DFT results

VNiCu in Imm2, -3% uniaxial strain along [001] by DFT-LDA → mean Fermi speed 3.788 10⁵ m/s, strain energy per atom 10.13 meV/atom, uniaxial stress (+ tensile, − compressive) -10.36 GPa
InGa2B2P5 in I-4m2, tetragonal, (001) biaxial strain, ε = -0.5% by revTPSS → computed band gap E_g 0.46 eV
2H-copper(I) gallium oxide by DFT (PBEsol) (remark: without LO-TO splitting) → highest phonon wavenumber at q = 0 (without LO–TO splitting) 749 1/cm; vs experiment: CuGaO2 (rhombohedral delafossite, R-3m): highest zone-centre phonon = 729 cm⁻¹ (Raman spectroscopy)
Mn3Au3O8 (manganese gold oxide) in R32, rhombohedral by DFT (PBE) → computed band gap E_g 0.00 eV
Y2MgP2Br2 in R3m, rhombohedral by r2SCAN meta-GGA → electron effective mass m* 0.43 m_0
MgZnSe2 (magnesium zinc selenide) in P4/mmm, tetragonal, [110]–[001] shear strain: +4.5% by WC (remark: doubtful) → DOS within ~0.2 eV of E_F 0.148 states/eV per atom
Mo3CrN4 (molybdenum chromium nitride) in P2/m, monoclinic by DFT (PBE) (remark: doubtful) → enthalpy of formation -0.46 eV atom⁻¹
Al3InN4 in Pm-3m by PET-OMAD-S (machine-learned potential) → enthalpy of formation -0.77 eV atom⁻¹
rhombohedral elemental antimony in R-3m, rhombohedral, (0001) biaxial strain, ε = -2% by PBE+SOC → mean Fermi speed 6.153 10⁵ m/s
siderite (iron(II) carbonate) in R-3c, rhombohedral by DFT (PBEsol) → DOS within ~0.2 eV of E_F 0.901 states/eV per atom, degree of spin polarisation around E_F -100 %, maximum site-projected spin moment 3.587 Bohr magnetons; vs experiment: ordered moment = 5 μB (calcite type, for Fe, neutron diffraction)
gallium monosulfide, two-dimensional (2D) nanosheet, uniaxial strain of +1% in the sheet plane, transverse to the shortest primitive vector, no Poisson relaxation by RPBE → E_vac − E_CBM 3.77 eV
rubidium cadmium tribromide in Pm-3m, cubic by DFT (PBEsol) → electron effective mass m* 0.15 m_0
W3MoS8 (tungsten molybdenum sulfide) in P-6m2, hexagonal, (0001) biaxial strain, ε = -0.75% by PBE+D3(BJ) → strain energy per atom 1.842 meV/atom, average in-plane stress (tensile positive) -2.292 GPa
Hf3ZrN4 (hafnium zirconium nitride) in Imm2, orthorhombic by r2SCAN meta-GGA → enthalpy of formation -1.96 eV atom⁻¹
Zr3Ti3C2N4 in Cm, monoclinic by r2SCAN meta-GGA → cell parameter a 16.38 Å, unit-cell edge length b 3.155 Å, c 5.475 Å, ρ 6.193 g cm⁻³, mean nearest-neighbor separation 2.183 Å, lattice angle β of the conventional cell 109.5 deg
Cd2VO4 (cadmium vanadium oxide) in P4_322, tetragonal by PBE+U → enthalpy of formation -1.85 eV atom⁻¹
CaAl2ZrO6 (calcium aluminum zirconium oxide) in P4/mmm, tetragonal by PET-OMat-S+D3(BJ) (machine-learned potential) → mean atomic volume 9.8 A^3/atom
TaMo2N3 in P-3m1, -0.75% biaxial strain in the (10-10) plane by PET-OMat-S (machine-learned potential) → mean atomic volume 10.2 A^3/atom
zincblende gallium(III) antimonide in F-43m, cubic by r2SCAN meta-GGA → Hill shear modulus 31.86 GPa, VRH Young's modulus 79.48 GPa, elastic modulus C11 83.68 GPa, elastic modulus C12 36.75 GPa, elastic modulus C44 39.11 GPa; vs experiment: shear modulus = 34.2 GPa (isotropic average of measured elastic constants), Young's modulus = 76 GPa (sphalerite), C11 = 88.5 GPa (single crystal, 298 K, adiabatic), C12 = 40.3 GPa (at 298 K, from ultrasonic wave velocities), C44 = 43.3 GPa (cubic, 298 K)
Mg2Zn2S3Se in P3m1, trigonal by PET-OMat-S (machine-learned potential) → enthalpy of formation -1.05 eV atom⁻¹
HfZrCl8 in P2, -1.5% biaxial strain in the (001) plane by HSE06@PBE → computed band gap E_g 5.19 eV
AgCuAl in P3m1, at 3 GPa by DFT (PBEsol) → mean atomic volume 14.2 A^3/atom
Ge11Si in Cm, monoclinic, (010) biaxial strain, ε = -1% by PET-OMAD-S (machine-learned potential) → mean atomic volume 22.2 A^3/atom
CsCl-type CsI in Pm-3m by GW (G₀W₀@PBE) → computed minimum direct band gap 5.588 eV; vs experiment: band gap = 6.1 eV (300 K, Tl-activated scintillator)
CaSrSn2O6 (calcium strontium tin oxide) in P4/mmm, tetragonal, at 3 gigapascals by HSE06@PBE → computed band gap E_g 3.64 eV
intermetallic SrHg2 in P6/mmm, hexagonal by PBEsol+D3(BJ) → enthalpy of formation -0.59 eV atom⁻¹
Ca2ScNbO6 (calcium scandium niobium oxide) in Pmm2, orthorhombic by MACE-MPA-0 (machine-learned potential) → enthalpy of formation -3.13 eV atom⁻¹
Li2AuCl3 in P-3m1 by PET-MAD-S 1.6 (machine-learned potential) → mean atomic volume 18.3 A^3/atom
SnGeO4 in Cmmm, orthorhombic, +4.5% [100] uniaxial strain by DFT (PBEsol) (remark: doubtful) → shortest Ge–neighbor distance in the first coordination shell 1.922 Å, maximum first-shell Ge–neighbour separation r_max 1.974 Å
HfZrN2 (hafnium zirconium nitride) in P-6m2, hexagonal, uniaxial [0001] strain of -3%, laterally clamped by DFT (PBEsol) → computed band gap E_g 0.00 eV
In7P2As5 in R3m, rhombohedral by GFN1-xTB (tight binding) → Hill shear modulus 16.22 GPa, VRH Young's modulus 44.42 GPa, elastic modulus C11 82.17 GPa, elastic modulus C12 45.63 GPa, elastic modulus C13 41.34 GPa, elastic modulus C33 88.14 GPa
lead monoselenide, two-dimensional (2D) nanosheet, uniaxially strained in-plane by +0.5%, normal to a shortest lattice vector by r2SCAN meta-GGA → strain energy per atom 0.115 meV/atom, uniaxial membrane stress (negative in compression) 0.172 N/m